Simulation summary

Crystal	Space group	Case	observed	Theory	Remark	Result
ordered HfGeSe0.5S0.5	P4mm	-	-	PET-OMAD-S (machine-learned potential)	-	B0 123 GPa
YSH	P63/mmc	(11-20) in-plane biaxial strain of +2%	-	PET-OMat-S (machine-learned potential)	-	average volume per atom 15.6 Å^3/atom
ordered InSb0.75P0.25	Cm	uniaxial strain ∥ [001]: +2%	-	r²SCAN	-	strain energy per atom 2.496 meV/atom; σ (uniaxial, tension positive) 1.265 GPa
CuInSn	P4/nmm	-	-	r²SCAN+rVV10	-	density of states within about 0.2 eV of the Fermi energy 0.378 states/eV per atom
Hf2ZrTa3Fe6	Cmmm	-	-	PET-OMat-S (machine-learned potential)	-	wavenumber of the lowest-lying optical phonon at the Brillouin zone centre (negative if imaginary) 83.81 cm^-1
TiV2Si6	C222	at the lattice parameters of TiNb2Si6	-	GGA-PBEsol	-	resistivity ρ at 300 K 25.2 μΩ·cm
TiNi2	Fd-3m	-	-	HSE06	without LO-TO splitting	maximum zone-center phonon frequency (no LO-TO splitting) 418 cm^-1
Y2Rh2In	Immm	-	-	r²SCAN	without LO-TO splitting	maximum zone-center phonon frequency (no LO-TO splitting) 194 cm^-1
L12 MnPt3	-	(111) in-plane biaxial strain of +1%	unstrained MnPt3 (Pm-3m): volume 14.83 Å³/atom (diffraction)	MACE-MPA-0 (machine-learned potential)	-	average volume per atom 15.3 Å^3/atom
MoZn8	I4/mmm	-	-	PET-OMat-S (machine-learned potential)	-	wavenumber of the lowest-lying optical phonon at the Brillouin zone centre (negative if imaginary) 77.73 cm^-1
cubic Laves phase NbCo2	-	uniaxial strain ∥ [111]: +3%	-	r²SCAN	-	density of states within about 0.2 eV of the Fermi energy 1.505 states/eV per atom; strain energy per atom 11.84 meV/atom; σ (uniaxial, tension positive) 9.678 GPa
TiW2CN2	P3m1	-	-	GGA-PBEsol	-	density of states within about 0.2 eV of the Fermi energy 0.371 states/eV per atom; Hill-averaged shear modulus GH 229.6 GPa; aggregate Young's modulus Y (VRH) 565.0 GPa; elastic stiffness coefficient c11 653.0 GPa; elastic stiffness coefficient c12 221.2 GPa; elastic stiffness coefficient c13 151.2 GPa